DFT results

Experimentally, TaO2 (I41/a) has a volume of 11.31 Å³/atom (diffraction).
Q: What does SevenNet-0 (machine-learned potential) give for rutile TaO2 (P42/mnm)?
A: The mean atomic volume is 12 A^3/atom.

Task: estimate the rSCAN result for ScRh6C2Te2 (Pm) (remark: doubtful: it includes the strain energy of another functional's geometry).
Answer: formation energy -0.2 eV/atom

Task: estimate the RPBE result for BaSrNb4O12 (P2/m, #10) (remark: doubtful: it includes the strain energy of another functional's geometry).
Answer: formation energy -2.7 eV/atom

Q: What does PET-MAD-S 1.6 (machine-learned potential) give for MoNbRu2 (P4/mmm, #123)?
A: The elastic stiffness constant C11 is 245.3 GPa, the elastic stiffness constant C12 is 246.1 GPa, the elastic stiffness constant C13 is 177.1 GPa, the elastic stiffness constant C33 is 311.0 GPa and the elastic stiffness constant C44 is 37.38 GPa.

Q: What does PBEsol give for a sheet of Cr2IBr5 (-1% biaxial strain in its plane)?
A: The total magnetic moment per atom is 0.8 μB/atom.

Task: estimate the PBE result for Hf2NbCr2N5 (R3m, #160) (-3% (0001) biaxial strain).
Answer: density of states within about 0.2 eV of the Fermi energy 0.386 states/eV per atom, near-E_F spin polarization 15.68 % and largest atomic spin magnetic moment 2.159 Bohr magnetons

Q: What does PBEsol give for InAl3N4 (Cm, #8) (ε = +1% along [001], all other strain components zero)?
A: The E(ε) − E(0) is 1.055 meV per atom and the uniaxial stress (tension positive) is 3.091 GPa.

Task: estimate the HSE06@PBE result for CuAu-ordered AlInAs2 (+1.2% (001) biaxial strain).
Answer: theoretical smallest direct gap 1.355 eV

Q: What does r²SCAN give for AlBO3 (R-3c, #167) (lattice parameters set to CrBO3 values)?
A: The theoretical energy band gap is 6.3 eV.

Task: estimate the revPBE result for TaNbCN (P4/mmm, #123).
Answer: density of states within about 0.2 eV of the Fermi energy 0.401 states/eV per atom and ⟨v_F⟩ 8.395 10⁵ m/s

Measurements on ThO2 (Fm-3m) find a highest zone-centre phonon of 466 cm⁻¹ (by Raman spectroscopy, on a single crystal).
Task: estimate the PET-MAD-S 1.6 (machine-learned potential) result for ThO2 (Fm-3m, #225) (remark: without LO-TO splitting).
Answer: highest Γ-point phonon frequency 444 cm^-1

Q: What does PET-OMat-S (machine-learned potential) give for CoZnO2 (P3m1, #156) (+2.4% (0001) biaxial strain)?
A: The mean atomic volume is 13 A^3/atom.

Task: estimate the PBE result for TaNbO5 (Pmc21, #26) (ε_[010] = -0.75%, uniaxial).
Answer: mean atomic volume 18 A^3/atom

Experimentally, HFeO2 (Cmc21) has a volume of 9.31 Å³/atom (diffraction).
Task: estimate the MACE-MPA-0 (machine-learned potential) result for HFeO2 (Pmn21, #31).
Answer: mean atomic volume 9 A^3/atom

Q: What does r²SCAN give for Ba2ZrTe4 (I4/mmm) (remark: doubtful)?
A: The density of states within about 0.2 eV of the Fermi energy is 0.074 states/eV per atom.

Task: estimate the PET-OMAD-S (machine-learned potential) result for a sheet of W2Se3S (-2% biaxial strain in its plane).
Answer: E(ε) − E(0) 13.07 meV per atom and average in-plane stress σ_2D (+ tensile, − compressive) -3.488 N/m

Q: What does HSE06+D3(BJ) give for InAlPAs (R3m, #160) (+2.25% shear deformation between [1-100] and [0001])?
A: The theoretical energy band gap is 1.4 eV.

Task: estimate the PBEsol result for CdCu2 (I4/mmm).
Answer: density of states within about 0.2 eV of the Fermi energy 0.304 states/eV per atom and ⟨v_F⟩ 10.98 10⁵ m/s

Task: estimate the SCAN result for ferroelectric orthorhombic HfO2 (+2% (001) biaxial strain).
Answer: hole conductivity effective mass (directional harmonic mean) 1.974 mₑ, E(ε) − E(0) 11.50 meV per atom and mean in-plane stress (negative in compression) 8.169 GPa

Task: estimate the PET-OMAD-S (machine-learned potential) result for TaNbN2 (Pm) (-1% biaxial strain in the (001) plane).
Answer: mean atomic volume 11 A^3/atom

Q: What does PET-OMat-S (machine-learned potential) give for SnPbGe2Si16 (Pm) (+4.5% biaxial strain in the (001) plane, other dimensions held)?
A: The E(ε) − E(0) is 46.04 meV per atom and the mean in-plane stress (negative in compression) is 6.607 GPa.

Task: estimate the PBE+D3(BJ) result for WMoSe2Te2 (P-6m2, #187).
Answer: elastic stiffness constant C13 15.12 GPa, elastic stiffness constant C33 70.91 GPa, elastic stiffness constant C44 27.44 GPa and Voigt-Reuss-Hill Poisson ratio ν_VRH 0.183

Task: estimate the PET-OMAD-S (machine-learned potential) result for Li2TaNbO6 (Fm-3m, #225) (2.5 GPa).
Answer: mean atomic volume 12 A^3/atom

Q: What does GFN1-xTB (tight binding) give for Si2GeSn (P3m1) (-1.2% biaxial strain in the (10-10) plane)?
A: The E(ε) − E(0) is 2.601 meV per atom and the mean in-plane stress (negative in compression) is -1.377 GPa.